First-principles data

- MoSeTe in P-3m1, sheet, 2 layers: PET-OMat-S+D3(BJ) (machine-learned potential) cleavage energy 0.63 J/m2
- (100)-oriented Si₃CGe₂ surface in I4̄m2, No. 119, thickness t = 5.4 Å: PET-OMAD-S (machine-learned potential) surface energy 1.16 J/m2
- (112̄0)-oriented ordered CdSe₀.₅Te₀.₅ surface in P3m1, No. 156, thickness t = 13.3 Å: PBE ionization energy 5.36 eV
- (110)-oriented rocksalt MgO surface, thickness t = 16.5 Å: HSE03 electron affinity 2.37 eV; vs experiment: MgO (Fm-3m): electron affinity 1 eV
- TiVFe2 in P4/mmm, under +1% of biaxial strain in the (001) plane: PBEsol lattice constant a 2.893 Å, lattice constant c 5.736 Å
- GeBi₂Sb₂Te₇ in P3m1, No. 156: rev-vdW-DF2 lattice constant a 4.349 Å, lattice constant c 23.68 Å
- TiMoSe4 in Pmma, sheet, 2 layers: PBE+D3(BJ) cleavage energy 0.58 J/m2
- ordered LiTa₀.₂₅Nb₀.₇₅O₃ in R3, No. 146: PBEsol density 5.375 g/cm³, mean distance to the nearest neighbour 1.923 Å, lattice constant a 5.132 Å, lattice constant c 27.61 Å, mean distance from Ta to its 6 nearest neighbours 1.996 Å, mean distance from Nb to its 6 nearest neighbours 1.995 Å
- B2 YRh in Pm3̄m, No. 221: RPBE density of states within about 0.4 eV of the Fermi level 0.452 states/eV per atom
- Ba₃SiO₅ in I4/mcm, No. 140: LDA (remark: doubtful: it includes the strain energy of another functional's geometry) formation energy -3.23 eV/atom
- Al₃B₅N₈ in Cm, No. 8, point defect S_{N} (site 4 of 6), sublattice concentration 1/16: MACE-MPA-0+D3(BJ) (machine-learned potential) substitution energy 4.81 eV
- ordered PtGe₀.₂₅Si₀.₇₅ in Pm, No. 6: PET-MAD-S 1.6 (machine-learned potential) formation energy -0.63 eV/atom
- (112̄0)-oriented NaInS₂ surface in R3̄m, No. 166, thickness t = 7.6 Å: HSE06@PBE theoretical band gap 3.28 eV; vs experiment: bulk NaInS2 (R-3m): band gap 2.3 eV
- (0001)-oriented 4H-Ag surface, thickness t = 11.8 Å: PBE work function 4.42 eV; vs experiment: Ag (Fm-3m): work function 4.6 eV
- β-Si₃N₄: LDA (remark: doubtful: it includes the strain energy of another functional's geometry) formation energy -1.40 eV/atom; vs experiment: formation enthalpy -828 kJ/mol (powder, 298.15 K, fluorine combustion calorimetry)
- Ga₃Al₄PAs₆ in Cm, No. 8, neutral point defect As_{Al} (site 1 of 4), 42-atom simulation cell: PBEsol+D3(BJ) net spin moment of the cell 0.001 μB, largest spin moment on one atom 0.000 μB
- ordered Cd₀.₅Zn₀.₅S₀.₅Se₀.₅ in P3m1, No. 156, point defect Te_{S}, sublattice concentration 1/9: r2SCAN substitution energy 0.49 eV
- ordered InTe₀.₅Se₀.₂₅S₀.₂₅ in P3m1, No. 156, neutral point defect In_{Se}, 32 atoms per supercell, pure elements as reference: PBE+D3(BJ) (remark: doubtful) formation energy 2.53 eV
- BaCd2Sb2 in P-3m1, neutral H interstitial, 30-atom cell: PBE+D3(BJ) density of states within about 0.4 eV of the Fermi level 0.122 states/eV per atom
- NaCl-type AlAs, point defect Se_{As}, sublattice concentration 1/27: LDA (remark: doubtful: it includes the strain energy of another functional's geometry) substitution energy -0.95 eV
- TaW3 in Cmmm, (010) surface, 9.0 Å film: rev-vdW-DF2 work function 5.00 eV
- Au4Ag, (001) film, about 7 Å thick ({110} on the underlying cubic axes), with Li for the outermost Au: PBE density of states within about 0.2 eV of the Fermi level 0.277 states/eV per atom
- Ga3P2Sb in P3m1, Te substituting for Sb (site 2 of 2), 25% Te: PBEsol lattice constant a 3.983 Å, lattice constant c 20.02 Å, mean distance from the doped site to its 4 nearest neighbours 2.701 Å, change in volume per atom 0.860 %
- (112̄0)-oriented LiNbO3-type LiTaO₃ surface, thickness t = 10.3 Å: r2SCAN electron affinity 3.10 eV